Calculated properties

formula & space group & system & observed & method & result \\
\hline
tetragonal Li$_{3}$VO$_{4}$ & I$\bar{4}$2m, No. 121 & - & Li3VO4 (Pmn21): optical gap = 3.87 eV (single crystal, UV-visible transmission edge) & DFT-PBEsol & calculated smallest direct gap 4.089 eV \\
ScTaS4 & P2/m & +1.6% biaxial strain in the (100) plane & - & HSE06+D3 & calculated smallest direct gap 1.030 eV; energy relative to the unstrained cell 5.234 meV/atom; mean in-plane stress, positive in tension 2.481 GPa \\
cubic RbTlCu$_{2}$H$_{4}$ & F$\bar{4}$3m, No. 216 & on the lattice of RbKCu2H4 & - & DFT-HSE06 & calculated smallest direct gap 2.383 eV \\
cubic CdSe & F$\bar{4}$3m, No. 216 & +0.8% biaxial strain in the (110) plane & unstrained CdSe (sphalerite, F-43m): band gap = 1.7 eV (300 K, direct) & AM05 & calculated smallest direct gap 0.496 eV \\